Simulation summary

When ScK₂CsP₂O₈ in P3̄m1 (uniaxial strain ε = +2.4% along [112̄0]) is calculated with r²SCAN+rVV10, the strain energy is 3.608 meV per atom and the uniaxial tensile stress (negative in compression) is 3.334 GPa.
When ordered KSnSe₂.₅S₀.₅ in P1 is calculated with mBJ, the calculated smallest direct gap is 1.970 eV.
When PtSnS₃Se in Cm is calculated with r²SCAN (remark: doubtful: it includes the strain energy of another functional's geometry), the formation energy from the elements is -0.48 eV/atom.
We ran PET-OMAD-S (machine-learned potential) on M'-LuTaO4 in P2/c and found that its volume per atom is 12.5 Å³/atom. As measured, it has a volume of 11.92 Å³/atom (diffraction).
We ran r²SCAN on ordered Mg₀.₂₅Cd₀.₇₅Se in P4̄3m (in the unit cell of MgCd₃S₄) and found that its average nearest-neighbor distance ⟨dNN⟩ is 2.488 angstrom and its ⟨d⟩ from the Se site to its 4 NNs is 2.522 angstrom.
When the sodium vanadium nickel arsenide NaVNiAs₂ in I4̄m2 is calculated with GGA-PBEsol, the formation energy from the elements is -0.41 eV/atom.
We ran PET-OMat-S (machine-learned potential) on zinc-blende CdTe in F-43m (+3% uniaxial strain along [001], other dimensions held) and found that its strain energy is 4.538 meV per atom and its uniaxial tensile stress (negative in compression) is 1.312 GPa.
We ran GGA-PBEsol on Rb₂AsF₅ in I4mm and found that its C33 is 29.73 GPa, its C44 is 6.64 GPa, its VRH Poisson's ratio is 0.313, its isotropic aggregate VP is 2.777 km/s, its S-wave velocity of the polycrystalline material is 1.448 km/s and its Debye temperature derived from elastic moduli is 179.9 K.
We ran PBEsol+DMFT on PdSe2F in C2221 and found that its largest long-lived d-shell local moment in the paramagnetic state is 0.151 Bohr magnetons, its largest unscreened (instantaneous) d-shell local moment is 1.003 Bohr magnetons and its quasi-particle mass in units of the bare band mass is 1.184.
We ran GGA-PBEsol on Cs2SrZn2S4 in C2/m and found that its minimum optical phonon frequency ω_min at the Γ point (imaginary modes negative) is 45.43 cm^-1, its mean clamped-ion dielectric constant is 4.656 and its direction-averaged n(0) is 2.158.
We ran MACE-MPA-0 (machine-learned potential) on intermetallic Nb₂Pd in I4/mcm ((001)-plane biaxial strain: -2.4%) (remark: without LO-TO splitting) and found that its maximum zone-center phonon frequency (no LO-TO splitting) is 251 cm^-1.
When intermetallic MnPb₂ in I4/mcm (+1.5% [110]/[001] shear strain) is calculated with LDA, the calculated Eg is 0.00 eV.
We ran GGA-PBEsol on the titanium tantalum gold carbide TiTaAuC in R3m (remark: doubtful) and found that its ab-plane electron-phonon resistivity at room temperature is 45.71 μΩ-cm, its c-axis ρe-ph at room temperature is 95.82 μΩ-cm, its EPC constant λ is 0.230 and its electron MFP at room temperature is 8.835 nm.
We ran HSE06+BSE on ordered In₀.₂₅Al₀.₇₅N in Pm ((010)-plane biaxial strain: -2%) and found that its refractive index at 589 nm including excitonic effects is 2.305.
When Ti₄CN₃ in Pmmm is calculated with LAK, the density of states within about 0.2 eV of the Fermi energy is 0.388 states/eV per atom.
When intermetallic PtPd₃ in Pmm2 is calculated with r²SCAN, the calculated Eg is 0.00 eV.
When ZnSeO₄ in I4₁/a is calculated with LDA, the volume per atom is 11.4 Å³/atom.
We ran GGA-PBEsol on the beryllium lead sulfide Be₂PbS₃ in P3̄m1 and found that its minimum optical phonon frequency ω_min at the Γ point (imaginary modes negative) is -203.8 cm^-1.
When BeCN₂ in I4̄2d (3 GPa) is calculated with r²SCAN, the minimum optical phonon frequency ω_min at the Γ point (imaginary modes negative) is 137.0 cm^-1, the direction-averaged lattice contribution to the thermal conductivity at room temperature is 26.64 W/(m·K), the κL perpendicular to c at room temperature is 21.01 W/(m·K), the κL along the c axis at room temperature is 37.91 W/(m·K) and the κl,avg (300 K, no isotope scattering) is 26.69 W/(m·K).
When ordered LaP₀.₂₅As₀.₂₅Sb₀.₅ in P2/m (uniaxial strain ∥ [001]: +1%, transverse dimensions constant) is calculated with r²SCAN (remark: without LO-TO splitting), the maximum zone-center phonon frequency (no LO-TO splitting) is 203 cm^-1.
We ran WC on the magnesium indium selenide MgIn₂Se₄ in I4̄2m ((110)-plane biaxial strain: +0.8%) (remark: without LO-TO splitting) and found that its maximum zone-center phonon frequency (no LO-TO splitting) is 282 cm^-1.
When Nb2V4N3 in C2 is calculated with GGA-PBEsol, the bulk modulus B is 278 GPa.
We ran r²SCAN on Sb₄AlN₅ in R3m (in the unit cell of In₄AlN₅) and found that its density of states within about 0.2 eV of the Fermi energy is 0.310 states/eV per atom.
We ran GGA-PBEsol on intermetallic Zr₂Ga in I4/mcm (remark: without LO-TO splitting) and found that its maximum zone-center phonon frequency (no LO-TO splitting) is 236 cm^-1.